rVV10 gives C6H6IAs [P21/m] an energy of formation of 0.01 eV/atom. GGA-PBEsol gives Al3FeNi2 [P4/mmm] a theoretical band gap of 0.00 eV. PBEsol+SOC predicts that Ag5AlMn [P4/mmm] has a net moment of 0.00 μB/atom. AM05 predicts that CoNiSi2 [Pmn21] has a density of states within about 0.4 eV of the Fermi level of 0.426 states/eV per atom. SevenNet-l3i5 (machine-learned potential) gives MgZnGa2Al2O8 [Imm2] (-0.5% biaxial strain in the (001) plane) a volume of 10.2 Å³/atom. HSE gives FeInY [C2/m] (at 2 GPa) (remark: doubtful: it relaxed to a cell whose proportions differ from the given one's by over 8%) a net moment of 0.89 μB/atom. r²SCAN predicts that AlFe6Si [R-3m] has a lattice constant a of 4.040 Å, a lattice constant c of 19.65 Å, a density of 6.999 g/cm³ and a mean distance to the nearest neighbour of 2.428 Å. SevenNet-l3i5 (machine-learned potential) predicts that HfO6SrTe [P312] has a shear modulus (Hill average) of 40.74 GPa, a Young's modulus (Hill average) of 105.5 GPa, an elastic constant C11 of 201.2 GPa, an elastic constant C12 of 100.8 GPa, an elastic constant C13 of 43.92 GPa and an elastic constant C33 of 87.06 GPa. HSE06+D3(BJ) gives C3S8 [P-1] (at 4.5 GPa) a theoretical band gap of 1.68 eV. optB86b-vdW+SOC predicts that Al3PtTi2 [P63/mmc] has a net moment of 0.14 μB/atom. r²SCAN predicts that rock-salt nickel monoxide (remark: not the ground state; without LO-TO splitting) has a top optical phonon of 270 cm-1. In experiments on it, the highest zone-centre phonon is 399 cm⁻¹ (at room temperature, by infrared reflectivity, on a single crystal). MVS gives Rh3Ti [Pm-3m] (+3.6% biaxial strain in the (110) plane, other dimensions held) a mean Fermi velocity of 3.653 10⁵ m/s. r²SCAN gives C2MoSi [P-4m2] (at 2.5 GPa) a lattice constant a of 3.117 Å, a lattice constant c of 4.783 Å, a density of 5.290 g/cm³, a mean distance to the nearest neighbour of 1.932 Å, a shortest distance from C to its first shell of neighbours of 1.897 Å and a longest distance from C to its first shell of neighbours of 2.036 Å. SG4 gives Pd2RuSi4 [R-3m] (on the lattice of RuNi2Si4) a density of states within about 0.2 eV of the Fermi level of 0.338 states/eV per atom. BLYP predicts that AsHgPSr2 [Cmc21] (remark: doubtful: the gap is so narrow that the bands may be inverted) has a hole mass (harmonic mean over directions) of 0.191 m_e. MS2 predicts that Hf3O18Y4Zr3 [Cm] (at 7.5 GPa) has a volume of 13.4 Å³/atom. HSE gives AlRhRuTi [F-43m] a theoretical smallest direct gap of 0.573 eV. GGA-PBEsol gives CsRb2CoO4 [I-4m2] a net moment of 0.50 μB/atom. WC gives AuCoFeV [Pmmm] (remark: doubtful) a density of states within about 0.2 eV of the Fermi level of 0.767 states/eV per atom, a mean Fermi velocity of 2.292 10⁵ m/s, a spin polarisation near the Fermi level of -86.87 % and a largest spin moment on one atom of 1.767 μB. PET-OMAD-S (machine-learned potential) predicts that copper(II) oxide [P42/mmc] (+1.5% biaxial strain in the (110) plane) has an energy relative to the unstrained cell of 1.634 meV/atom and a mean in-plane stress, positive in tension of 1.647 GPa. GGA-PBEsol gives C6Si3Ta2Ti [P3m1] a volume of 11.9 Å³/atom. mBJ predicts that kesterite CZGS (-1% uniaxial strain along [110]) has a theoretical smallest direct gap of 1.300 eV. In the lab, unstrained Cu2ZnGeS4 (I-4) shows a band gap of 2.25 eV (single crystal, spectroscopic ellipsometry at room temperature). GGA-PBEsol gives BiGa2FeO6 [R3] (on the lattice of BiIn2FeO6) an elastic constant C11 of 74.60 GPa, an elastic constant C12 of 45.81 GPa, an elastic constant C13 of -50.10 GPa, an elastic constant C33 of -256.2 GPa, an elastic constant C44 of -2.89 GPa and a largest spin moment on one atom of 3.754 μB. PET-MAD-S 1.6 (machine-learned potential) predicts that MgHg3S2Se2 [R3m] (remark: without LO-TO splitting) has a top optical phonon of 255 cm-1.